crystal; symmetry; case; measured; theory; remark; volume [Å³ per atom]
AgYSe2; C2/m; -; -; r²SCAN; -; 26.2
Ca3YLu2Ni6; Cmmm; -; -; HSE12; -; 19.4
8H-SiC; P63mc; at 2 GPa; SiC (8-layer polytype, P63mc) at ambient pressure: volume 10.34 Å³/atom (diffraction); GFN1-xTB (tight binding); -; 11.2
Co2CaO6; P-31m; +2.25% [11-20] uniaxial strain; -; HSE12s; -; 11.5
In3AlP3Sb; Pm; -2.4% [100] uniaxial strain; -; GGA-PBEsol; -; 25.8
Cd3ZnSTe3; P3m1; -; -; GGA-PBEsol; -; 30.1
SrO2; Cmcm; -; SrO2 (I4/mmm): volume 13.76 Å³/atom (diffraction); r²SCAN; -; 17.4
K2LiSb; F-43m; -; -; optB88-vdW; -; 30.0
InTaS2; P-6m2; +2.4% [0001] uniaxial strain; -; PET-OMAD-S (machine-learned potential); -; 20.6
Cd4ZnS2Te3; R3m; -; -; DFT-LDA; -; 28.4
CdIn2S4; P-42m; -; CdIn2S4 (Fd-3m): volume 22.48 Å³/atom (diffraction); N12; -; 25.6
SnAg2F6; P-31m; -; -; r2SCAN+D3(BJ)-ATM; -; 15.2
Zn2Au2La; I4/mmm; +0.5% [001] uniaxial strain; -; vdW-DF-cx; -; 20.5
BaIrGe3; Fmm2; -; -; SOGGA11; -; 21.6
Ga3AsN2; P3m1; -; -; PET-OMat-S (machine-learned potential); -; 15.2
PdNiAuIn; Pmmm; -1% biaxial strain in the (001) plane; -; rev-vdW-DF2; -; 15.6
BiCuNa2; Cmcm; -; -; GGA-PBEsol; -; 25.1
AuCoSe2; P63/mmc; -; -; r²SCAN; -; 19.7
RbCdAsBr3Cl3; P1; -; -; r²SCAN; -; 33.6
Rh3V; Pm-3m; +2.4% [001] uniaxial strain; unstrained Rh3V (Pm-3m): volume 13.55 Å³/atom (diffraction); GGA-PBEsol; -; 13.4
ZnPbSn2SeTe3; Amm2; -; -; HSE; -; 31.4
MnGaGe; P4/nmm; -1.6% uniaxial strain along [100]; -; HSE; doubtful; 17.1
NaCl-type GaN; -; -; GaN (P63mc): volume 11.52 Å³/atom (diffraction); DFT-LDA; -; 9.1
SnGe4Si; Imm2; at 3 GPa; -; GGA-PBEsol; -; 23.2